Computed values

Task: estimate the DFT (PBE) result for a (10-10) slab of MoNbAs2 (molybdenum niobium arsenide) (space group P-3m1, #164) (slab thickness = 14.4 Å).
Answer: electronic density of states near the Fermi level (within about 0.2 eV) 0.553 states/eV per atom

Q: What does revPBE give for Ni?
A: The volume is 11.1 Å3/atom.
As measured, it has a volume of 10.94 Å³/atom (diffraction).

Task: estimate the optB88-vdW result for ZrSnS4 (zirconium tin sulfide) (space group Imma, #74) (remark: doubtful: it includes the strain energy of another functional's geometry).
Answer: E_form -1.03 eV/atom

Q: What does PBE+D3(BJ) give for a Zn substitutional on Al in GaAlInP3 (gallium aluminum indium phosphide) (space group P3m1, #156) (1 out of 4)?
A: The calculated largest E_g near the Fermi energy is 1.253 eV and the calculated HOMO-LUMO gap is 0.000 eV.

Q: What does PBE+D3(BJ) give for a two-dimensional structure of SbAsP2 (space group P1, #1) (1 monolayer) (remark: doubtful)?
A: The CBM depth below vacuum is 3.29 eV.

Q: What does DFT (PBEsol) give for Ge3C (space group P3m1, #156) (remark: doubtful)?
A: The electronic density of states near the Fermi level (within about 0.4 eV) is 0.180 states/eV per atom.

Task: estimate the DFT (PBE) result for intermetallic Ir2Pd (space group I4/mmm, #139).
Answer: cell parameter a 2.752 Å and cell parameter along the c axis 11.71 Å

Q: What does DFT (PBEsol) give for zinc-blende BP(1 1 0) (slab thickness = 12.8 Å)?
A: The mean nearest-neighbour distance is 1.932 Å, the film thickness t from the outermost nuclear positions is 11.46 Å and the shortest interatomic distance is 1.888 Å.

Task: estimate the HSE06@PBE result for tetragonal GeO2(1 0 0) (slab thickness = 8.8 Å).
Answer: calculated E_gap 3.87 eV
As measured, bulk GeO2 (rutile, P42/mnm) has an optical gap of 5.35 eV (direct-allowed transition).

Q: What does DFT (PBEsol) give for Ta2NbCr3N6 (space group P31m)?
A: The total magnetic moment per atom is 0.31 Bohr magnetons per atom.

Task: estimate the rSCAN result for a two-dimensional structure of In2AlGaSe4 (indium aluminum gallium selenide) (remark: doubtful).
Answer: CBM depth below vacuum 4.24 eV

Task: estimate the MACE-MPA-0 (machine-learned potential) result for inverse Heusler AlCoMn2(1 1 0) (space group F-43m, #216) (slab thickness = 4.0 Å).
Answer: γ_surf 1.93 J m⁻²

Task: estimate the PBE0@PBE result for wurtzite BN.
Answer: calculated largest E_g near the Fermi energy 7.262 eV and calculated HOMO-LUMO gap 7.262 eV
In the lab, BN (phase not stated) shows a band gap of 6.0 eV (indirect).

Task: estimate the DFT-LDA result for SiGeN2O (space group P21).
Answer: calculated E_gap 3.85 eV

Task: estimate the DFT (PBE) result for intermetallic Fe3Co2Ni(1 1 0) (space group P4/mmm, #123) (slab thickness = 8.1 Å).
Answer: mean nearest-neighbour distance 2.408 Å, film thickness t from the outermost nuclear positions 6.293 Å and shortest interatomic distance 2.363 Å

Q: What does r2SCAN meta-GGA give for a Hg substitutional on Al (site 2 of 2) in alpha-AlLi3H6 (1 out of 4)?
A: The total spin moment m_s of the cell is 1 μ_B and the maximum atom-resolved spin moment is 0.111 μ_B.

Q: What does DFT (PBEsol) give for a S substitutional on As in Al2PAs (space group R3m, #160) (+1.2% equibiaxial strain in (0001) ∥ cubic {111}, replacing 1 in every 7)?
A: The energy of substitution is -0.09 eV.

Task: estimate the DFT (PBE) result for intermetallic MnNiAl2(1 1 0) (space group P4/mmm, #123) (slab thickness = 7.9 Å).
Answer: total magnetic moment per atom 0.68 Bohr magnetons per atom

Q: What does MACE-MPA-0 (machine-learned potential) give for Mo3NiB3 (molybdenum nickel boride) (space group Cmcm, #63)?
A: The E_form is -0.50 eV/atom.

Task: estimate the DFT (PBEsol) result for Ba2PCl(11-20) (space group R-3m, #166) (slab thickness = 6.9 Å).
Answer: CBM depth below vacuum 2.33 eV

Task: estimate the r2SCAN meta-GGA result for CdHgSTe(11-20) (space group R3m, #160) (slab thickness = 6.7 Å).
Answer: ionization potential (IP) 5.53 eV

Task: estimate the r2SCAN meta-GGA result for Rb2LiInCl6 (rubidium lithium indium chloride) (space group R-3m, #166).
Answer: effective mass of electrons 0.81 mₑ

Q: What does SevenNet-l3i5 (machine-learned potential) give for a neutral Cu vacancy in ThCu2H2 (space group P6/mmm) (30-atom cell, from the pure elements)?
A: The E_form is 0.70 eV.

Task: estimate the DFT (PBE) result for an Al substitutional on In in Sc3InN4 (scandium indium nitride) (space group I4/mmm, #139) (1 out of 4).
Answer: energy of substitution -2.54 eV

Q: What does DFT (PBE) give for Te substituting for Cl in K4I3Cl (space group Pm-3m) (1 in 4)?
A: The cell parameter a is 7.070 Å, the average nearest-neighbor distance at the 6-coordinate dopant site is 3.772 Å and the volume change per atom is 1.546 %.

Q: What does PBE+D3(BJ) give for a neutral native In interstitial in zinc-blende InN (32-atom supercell, In-rich conditions) (remark: doubtful: it includes the strain energy of another functional's geometry)?
A: The E_form is 6.89 eV.

Task: estimate the DFT (PBEsol) result for a two-dimensional structure of NbCrSe3S (remark: doubtful: the cell and its end members may not have kept one structure).
Answer: ΔE_mix vs. isostructural 2D CrNbSe4 and 2D CrNbS4 -3.954 meV per atom

Task: estimate the DFT (PBEsol) result for a Zn substitutional on Au in intermetallic Ni7Au (space group Fm-3m, #225) (1 out of 4).
Answer: electronic density of states near the Fermi level (within about 0.4 eV) 1.477 states/eV per atom and maximum atom-resolved spin moment 0.665 μ_B

Q: What does PBE+D3(BJ) give for AlGaAsSb(11-20) (space group P3m1, #156) (slab thickness = 6.3 Å)?
A: The CBM depth below vacuum is 4.33 eV.

Task: estimate the MACE-MPA-0 (machine-learned potential) result for TiPdSi2 (titanium palladium silicide) (space group Pmc21, #26).
Answer: shear modulus (VRH average) 25.26 GPa and VRH Young's modulus 67.93 GPa

Task: estimate the r2SCAN meta-GGA result for SnCSi22 (space group Amm2).
Answer: E_form 0.08 eV/atom

Task: estimate the AM05 result for the (110) surface of HfPdAl (space group F-43m) (10.9 Å film) (remark: doubtful: it includes the strain energy of another functional's geometry).
Answer: γ_surf 1.78 J m⁻²